crystal & symmetry & system & method & result & lab value \\
\hline
B2 CoGa & - & (001)-plane biaxial strain: -1.5% & LAK & volume per atom 11.9 A^3/atom & unstrained CoGa (Pm-3m): volume = 11.98 Å³/atom (diffraction) \\
NbSe2 (niobium(IV) selenide) & R-3m, #166 & - & PBE+D3(BJ) & average DOS within approximately ±0.2 eV of the Fermi level 0.592 states/eV per atom; average v_F 4.739 10⁵ m/s & - \\